First-principles data

Formula; Space group; System; Theory; Remark; Result; experiment
TmCuAs2; P4/nmm; -; PBE; not the ground state; "density ρ 8.431 g/cm3; mean distance to the closest neighbouring atom 2.685 Å; unit-cell edge length a 3.943 Å; unit cell dimension c 9.688 Å; average distance from the Tm site to its 12 nearest neighbors 3.070 Å"; a = 3.854, c = 9.778 Å (295 K, diffraction)
NbVO4; Cmmm; uniaxial ε_[001] = +2.25%, ε_⊥ = 0; MACE-MPA-0 (machine-learned potential); -; "energy difference ΔE with respect to the unstrained lattice 6.480 meV per atom; uniaxial tensile stress (negative in compression) 7.796 GPa"; -
TlInBi2F8; Cm; +0.5% uniaxial strain parallel to [100]; PBE; -; average volume per atom 22 Å3/atom; -
Ba2YNbO6; P4/mmm; P4/mmm order with 33% unlike pairs; PBE; -; "density ρ 5.878 g/cm3; mean distance to the closest neighbouring atom 2.233 Å"; Ba2YNbO6 (Fm-3m): density = 6.11 g/cm³
Ti4CN3; P4/mmm; uniaxial ε_[001] = +2%, ε_⊥ = 0; PBE; -; "mean distance to the closest neighbouring atom 2.134 Å; shortest bond length from N to its first coordination sphere 2.134 Å; distance from N to its farthest first-shell neighbor 2.207 Å"; -
Al6MoO12; R-3; shear strain of +3.38% between the [11-20] and [1-100] directions; r2SCAN; doubtful: the result may have an error that comes from the set-up or the analysis; electron band mass 4.99 m₀; -
RbSrLaTeO6; F-43m; (111)-plane biaxial strain: +0.8%; HSE06@PBE; doubtful: the cells may differ in a second way, such as a distortion that only some of them made, so their differences needn't come from the stated change; calculated bandgap 4.8 eV; -
Zn2SnGeO6; R3; +1.5% uniaxial strain parallel to [0001]; PBEsol; doubtful; m_h* (harmonic average over directions) 2.261 m₀; -
ordered Ge0.5Si0.5O2; P6_3; (0001)-plane biaxial strain: -2%; rigid-ion Morse (force field); doubtful; "energy difference ΔE with respect to the unstrained lattice 6.206 meV per atom; mean biaxial stress (tension positive) -1.747 GPa"; -
Ge2HfZrO6; I4mm; under 6 GPa; r2SCAN; -; "unit-cell edge length a 5.594 Å; unit cell dimension c 8.436 Å; density ρ 6.429 g/cm3; mean distance to the closest neighbouring atom 2.029 Å; average distance from the Zr site to its 6 nearest neighbors 2.079 Å"; -
GeSi3O8; P-4m2; -; r2SCAN; -; "unit-cell edge length a 5.315 Å; unit cell dimension c 7.550 Å; density ρ 2.218 g/cm3; mean distance to the closest neighbouring atom 1.611 Å"; -
B1 InSe; -; -; r2SCAN; -; bulk modulus B 58 GPa; bulk modulus = 51.2 GPa (rock-salt, high-pressure phase, extrapolated to zero pressure, powder XRD)